Computed values

DFT-PBE run on Y2ScAlN4 (Pmm2) finished: lattice parameter a = 3.678 Å, lattice parameter b = 4.754 Å, unit cell dimension c = 6.651 Å, calculated density = 4.366 g/cm^3, mean nearest-neighbour distance = 2.103 Å
DFT-PBEsol run on Ca2Cd2O3S (P4/mmm) finished: lattice parameter a = 3.629 Å, unit cell dimension c = 9.466 Å, calculated density = 5.128 g/cm^3, mean nearest-neighbour distance = 2.310 Å
DFT-PBEsol run on In7As6Sb (R3m) finished: lattice parameter a = 4.349 Å, unit cell dimension c = 74.59 Å, calculated density = 5.607 g/cm^3, mean nearest-neighbour distance = 2.645 Å
DFT (r2SCAN) run on TiMo3CN3 (P3m1), -0.8% biaxial strain in the (0001) plane finished: lattice parameter a = 2.853 Å, unit cell dimension c = 11.26 Å, calculated density = 8.159 g/cm^3, mean nearest-neighbour distance = 2.150 Å, distance from molybdenum to the closest atom in its first coordination shell = 2.130 Å, distance from molybdenum to the furthest atom in its first coordination sphere = 2.244 Å
DFT (r2SCAN) run on Ti2CuAl (Cmmm), at 6 GPa finished: lattice parameter a = 5.319 Å, lattice parameter b = 7.631 Å, unit cell dimension c = 2.847 Å, calculated density = 5.354 g/cm^3, mean nearest-neighbour distance = 2.659 Å, distance from copper to the closest atom in its first coordination shell = 2.659 Å
DFT-PBE run on alpha-silicon nitride finished: lattice parameter a = 7.809 Å, unit cell dimension c = 5.660 Å, calculated density = 3.117 g/cm^3, mean nearest-neighbour distance = 1.739 Å, distance from silicon to the closest atom in its first coordination shell = 1.733 Å, distance from silicon to the furthest atom in its first coordination sphere = 1.761 Å [expt.: a = 7.748, c = 5.617 Å (α, polycrystal, X-ray diffraction), density = 3.2 g/cm³ (α, ceramic, hot pressed)]
DFT-PBEsol run on Hf2NbN3 (P-3m1) finished: lattice parameter a = 3.155 Å, unit cell dimension c = 7.691 Å, calculated density = 12.32 g/cm^3, mean nearest-neighbour distance = 2.213 Å, distance from niobium to the closest atom in its first coordination shell = 2.230 Å, distance from niobium to the furthest atom in its first coordination sphere = 2.230 Å
PBE+D3(BJ) run on Mo3ReS8 (P-6m2), at 1.5 GPa finished: lattice parameter a = 3.131 Å, unit cell dimension c = 23.62 Å, calculated density = 6.049 g/cm^3, mean nearest-neighbour distance = 2.394 Å
rev-vdW-DF2 run on SnGe3I8 (P-6m2) finished: lattice parameter a = 4.139 Å, unit cell dimension c = 31.97 Å, calculated density = 4.733 g/cm^3, mean nearest-neighbour distance = 3.101 Å
DFT-PBE run on HfZrO4 (HZO) (P-4m2), +1% uniaxial strain along [110] finished: lattice parameter a = 3.619 Å, unit cell dimension c = 5.248 Å, calculated density = 8.063 g/cm^3, mean nearest-neighbour distance = 2.075 Å, distance from zirconium to the closest atom in its first coordination shell = 2.080 Å, distance from zirconium to the furthest atom in its first coordination sphere = 2.080 Å
DFT-PBEsol run on ZrTaNbN3 (Amm2), -1.5% uniaxial strain along [100] finished: lattice parameter a = 5.435 Å, lattice parameter b = 3.023 Å, unit cell dimension c = 15.72 Å, calculated density = 10.47 g/cm^3, mean nearest-neighbour distance = 2.182 Å, distance from zirconium to the closest atom in its first coordination shell = 2.233 Å
DFT-PBE run on SrAu5 (P6/mmm) finished: lattice parameter a = 5.691 Å, unit cell dimension c = 4.681 Å, calculated density = 13.57 g/cm^3, mean nearest-neighbour distance = 2.923 Å, distance from strontium to the closest atom in its first coordination shell = 3.285 Å, distance from strontium to the furthest atom in its first coordination sphere = 3.684 Å [expt.: a = 5.627, c = 4.616 Å (diffraction)]
r2SCAN+rVV10 run on TaWS2Se2 (P3m1), +0.75% biaxial strain in the (0001) plane finished: lattice parameter a = 3.336 Å, unit cell dimension c = 12.68 Å, calculated density = 7.975 g/cm^3, mean nearest-neighbour distance = 2.485 Å, distance from tungsten to the closest atom in its first coordination shell = 2.436 Å, distance from tungsten to the furthest atom in its first coordination sphere = 2.546 Å
PBE+U run on BaAg2V2O7 (I4/mmm) finished: lattice parameter a = 3.879 Å, unit cell dimension c = 20.95 Å
DFT (r2SCAN) run on K2CaC2O6 (R-3m), +3% biaxial strain in the (0001) plane finished: lattice parameter a = 5.558 Å, unit cell dimension c = 17.36 Å, calculated density = 2.557 g/cm^3, mean nearest-neighbour distance = 1.679 Å, distance from potassium to the closest atom in its first coordination shell = 2.879 Å, distance from potassium to the furthest atom in its first coordination sphere = 3.061 Å [expt.: unstrained K2CaC2O6 (buetschliite, R-3m): density = 2.61 g/cm³; unstrained K2CaC2O6 (R-3m): a = 5.38, c = 18.12 Å (diffraction)]
DFT (LDA) run on arsenopyrite iron arsenic sulfide, -3% biaxial strain in the (100) plane finished: lattice parameter a = 5.666 Å, lattice parameter b = 5.393 Å, unit cell dimension c = 5.484 Å, calculated density = 6.936 g/cm^3, mean nearest-neighbour distance = 2.164 Å, distance from arsenic to the closest atom in its first coordination shell = 2.278 Å [expt.: FeAsS (P21/c): a = 5.761, b = 5.684, c = 5.767 Å (single crystal, 298 K, single-crystal X-ray diffraction, on the paper's own axes); unstrained FeAsS (arsenopyrite, P21/c): density = 6.07 g/cm³ (specific gravity)]
PBE+U run on Li3VO3 (Fmm2) finished: lattice parameter a = 11.81 Å, lattice parameter b = 11.99 Å, unit cell dimension c = 8.356 Å
PBE+U run on Cs2TlVO4 (P21/m) finished: lattice parameter a = 7.802 Å, lattice parameter b = 6.321 Å, unit cell dimension c = 8.361 Å, β (conventional cell) = 109.9 deg
DFT-PBEsol run on Pb3HfTi2O9 (Cmmm), at 6 GPa finished: lattice parameter a = 5.575 Å, lattice parameter b = 16.71 Å, unit cell dimension c = 3.969 Å, calculated density = 9.337 g/cm^3, mean nearest-neighbour distance = 2.074 Å
DFT-PBE run on Zn2STe (P3m1), P3m1 order with 25% unlike pairs finished: lattice parameter a = 4.111 Å, unit cell dimension c = 13.43 Å, calculated density = 4.906 g/cm^3, mean nearest-neighbour distance = 2.457 Å
DFT-PBE run on Au2Al5 (I4/mmm), at 8 GPa finished: lattice parameter a = 2.890 Å, unit cell dimension c = 26.17 Å, calculated density = 8.038 g/cm^3, mean nearest-neighbour distance = 2.762 Å, ⟨d⟩ from the Al site to its 12 NNs = 2.814 Å
DFT-PBE run on Rh2O3 (rhodium(III) oxide) (R-3c), +0.8% biaxial strain in the (0001) plane finished: lattice parameter a = 5.217 Å, unit cell dimension c = 13.89 Å, calculated density = 7.726 g/cm^3, mean nearest-neighbour distance = 2.057 Å, distance from oxygen to the closest atom in its first coordination shell = 2.057 Å, distance from oxygen to the furthest atom in its first coordination sphere = 2.087 Å [expt.: unstrained Rh2O3 (corundum type, R-3c): a = 5.11, c = 13.82 Å; unstrained Rh2O3 (rhombohedral, R-3c): density = 8.2 g/cm³]
DFT-PBEsol run on HfVO4 (Cmmm), +0.75% uniaxial strain along [001] finished: lattice parameter a = 6.504 Å, lattice parameter b = 6.576 Å, unit cell dimension c = 3.103 Å, calculated density = 7.342 g/cm^3, mean nearest-neighbour distance = 1.951 Å, distance from vanadium to the closest atom in its first coordination shell = 1.906 Å
DFT-PBE run on Hf5NbC3N3 (P3m1), +0.5% biaxial strain in the (0001) plane finished: lattice parameter a = 3.249 Å, unit cell dimension c = 15.77 Å, calculated density = 12.25 g/cm^3, mean nearest-neighbour distance = 2.280 Å, distance from nitrogen to the closest atom in its first coordination shell = 2.281 Å, distance from nitrogen to the furthest atom in its first coordination sphere = 2.321 Å
DFT-PBEsol run on antifluorite lithium sulfide finished: lattice parameter a = 5.655 Å, calculated density = 1.687 g/cm^3, mean nearest-neighbour distance = 2.449 Å, distance from sulfur to the closest atom in its first coordination shell = 2.449 Å, distance from sulfur to the furthest atom in its first coordination sphere = 2.449 Å [expt.: a = 5.719 Å (fluorite), density = 1.66 g/cm³]
DFT-PBEsol run on PbSiGe2 (P3m1), -2.4% uniaxial strain along [1-100] finished: lattice parameter a = 4.098 Å, unit cell dimension c = 13.90 Å, calculated density = 6.151 g/cm^3, mean nearest-neighbour distance = 2.480 Å, distance from silicon to the closest atom in its first coordination shell = 2.350 Å, distance from silicon to the furthest atom in its first coordination sphere = 2.685 Å
DFT-PBEsol run on Ag2Cu3NiSn2 (Pm), +1% uniaxial strain along [001] finished: lattice parameter a = 4.990 Å, lattice parameter b = 4.372 Å, unit cell dimension c = 5.541 Å, calculated density = 9.649 g/cm^3, mean nearest-neighbour distance = 2.645 Å, distance from silver to the closest atom in its first coordination shell = 2.652 Å
DFT-PBE run on YCr2Fe10 (Immm) finished: lattice parameter a = 4.663 Å, lattice parameter b = 8.346 Å, unit cell dimension c = 8.434 Å
DFT-PBE run on Ta2Mo2CN3 (P4/mmm), at 8 GPa finished: lattice parameter a = 4.374 Å, unit cell dimension c = 4.336 Å, calculated density = 12.17 g/cm^3, mean nearest-neighbour distance = 2.168 Å, ⟨d⟩ from the Mo site to its 6 NNs = 2.181 Å
DFT-PBE run on Mn2Ta2O7 (Fd-3m), spins alternating (001) planes finished: lattice parameter a = 10.34 Å, calculated density = 7.006 g/cm^3, mean nearest-neighbour distance = 2.047 Å
DFT-PBE run on WMoSe4, 2D sheet, +1.5% uniaxial strain in its plane, at right angles to a shortest lattice vector finished: lattice parameter a = 3.309 Å, lattice parameter b = 5.836 Å, mean nearest-neighbour distance = 2.544 Å, vertical distance between the top and bottom atoms = 3.335 Å, distance from tungsten to the closest atom in its first coordination shell = 2.546 Å, distance from tungsten to the furthest atom in its first coordination sphere = 2.552 Å
DFT-PBE run on CoCrO4 (Cmcm), +0.8% biaxial strain in the (010) plane finished: lattice parameter a = 5.607 Å, lattice parameter b = 8.249 Å, unit cell dimension c = 6.189 Å, calculated density = 4.059 g/cm^3, mean nearest-neighbour distance = 1.720 Å, distance from chromium to the closest atom in its first coordination shell = 1.637 Å [expt.: CoCrO4 (Cmcm): a = 5.524, b = 8.308 Å (powder, X-ray diffraction, on the paper's own axes); unstrained CoCrO4 (phase not stated): density = 4 g/cm³ (298 K)]